Simulation summary

| Crystal | Space group | System | Theory | Remark | Result | lab value |
|---|---|---|---|---|---|---|
| Rh2O3(II)-type Ga2O3 | - | - | GGA-PBE | doubtful | m_h* (harmonic average over directions) 2.135 m_0 | - |
| SrPbTi2O6 | Pmm2 | +1.5% shear strain between [001] and [100] | r²SCAN | doubtful: two programs disagree under PBEsol | m_h* (harmonic average over directions) 1.050 m_0 | - |
| trigonal GaIn3Se2S2 | P3m1 | -1% biaxial strain in the (0001) plane | PBE+D3(BJ) | - | m_h* (harmonic average over directions) 0.235 m_0; energy relative to the unstrained structure 1.616 meV atom⁻¹; direction-averaged in-plane stress σ_ip (positive for tension) -0.938 GPa | - |
| NaLiY2Te4 | Cm | - | GGA-PBEsol | - | m_h* (harmonic average over directions) 0.280 m_0 | - |
| AlB5N6 | Cm | - | GFN1-xTB (tight binding) | doubtful | m_h* (harmonic average over directions) 2.195 m_0 | - |
| orthorhombic GeS | Pnma | - | revPBE | - | m_h* (harmonic average over directions) 0.544 m_0 | hole mass 2.44 m_e (orthorhombic layered, along c, 77 K, ARPES) |
| orthorhombic Mo3WSe8 | Pmm2 | -1.5% biaxial strain in the (010) plane | GLLB-SC | - | m_h* (harmonic average over directions) 1.110 m_0 | - |
| monoclinic Sn2GeSi3N8 | Pm | - | LDA | doubtful | m_h* (harmonic average over directions) 2.272 m_0 | - |
| orthorhombic Zr3GeO8 | Amm2 | - | GGA-PBE | doubtful | m_h* (harmonic average over directions) 1.612 m_0 | - |
| tetragonal Zn4CdS5 | I-4m2 | on the lattice of CdZn4Se5 | LDA | - | m_h* (harmonic average over directions) 0.298 m_0 | - |
| FeAlO3 | R32 | - | r²SCAN | doubtful | m_h* (harmonic average over directions) 3.571 m_0 | - |
| trigonal Ca2HgCdS4 | P3m1 | - | GGA-PBEsol | - | m_h* (harmonic average over directions) 0.326 m_0 | - |